First-principles data

Task: estimate the r2SCAN+rVV10 result for C16H12N3O4Re (P-1, #2).
Answer: enthalpy of formation -0.2 eV/atom

Q: What does HSE06 give for HoPSe4 (P-1, #2) (remark: 4f levels left out)?
A: The calculated direct gap E_g^dir is 2.04 eV.

Q: What does r2SCAN give for Y6AgGa5 (Cmmm)?
A: The ⟨q_Bader⟩(Y) is 1.49 e, the ⟨q_Bader⟩(Ag) is -1.28 e and the ⟨q_Bader⟩(Ga) is -1.53 e.

Q: What does r2SCAN give for Sc2S3 (P-1)?
A: The C44 is 39.2 GPa, the C55 is 39.2 GPa, the C66 is 46.0 GPa, the C14 is 0.9 GPa, the C15 is -3.1 GPa and the C16 is 1.6 GPa.

Task: estimate the r2SCAN result for NbVPd4 (Pmmm, #47).
Answer: C11 293 GPa, C12 160 GPa, C13 93.1 GPa, C22 264 GPa, C23 174 GPa and C33 322 GPa

Q: What does r2SCAN+rVV10 give for C13H15ClO7 (P1, #1)?
A: The 3p-projected electron count per Cl site in the occupied bands is 5.2 and the occupied Cl 3p band centre relative to the VBM is -3.61 eV.

Task: estimate the HSE06 result for Sr3AlN3 (P2_1/c, #14).
Answer: calculated E_g 2.8 eV

Task: estimate the r2SCAN+rVV10 shifted to the HSE06 gap result for Na3LiI4 (Cmmm).
Answer: long-wavelength limit of the optical refractive index n_∞ 1.89, optical permittivity ε_opt 3.56, refractive index at a wavelength of 589 nm 1.94, static electronic birefringence 0.001, optical birefringence at 589 nm 0.001 and Abbe no. 25

Q: What does r2SCAN give for TiV2Fe3 (P4/mmm, #123)?
A: The ε′(633 nm) is 2.9 and the Im(ε) at 633 nm is 18.

Task: estimate the r2SCAN result for PbUHfO6 (P-31c, #163).
Answer: ⟨q_Bader⟩(Pb) 1.53 e, ⟨q_Bader⟩(U) 2.96 e, ⟨q_Bader⟩(Hf) 2.67 e and ⟨q_Bader⟩(O) -1.20 e

Q: What does r2SCAN give for Zr3Pt (Pm-3n, #223)?
A: The average volume of zirconium atoms by Bader partitioning is 17.0 Å³ and the average volume of platinum atoms by Bader partitioning is 29.7 Å³.

Q: What does r2SCAN give for NaTl3Nb4O9(PO4)2 (Ama2, #40)?
A: The V/N is 14 A^3/atom.
When it is measured, the volume is 14.33 Å³/atom (293 K, diffraction).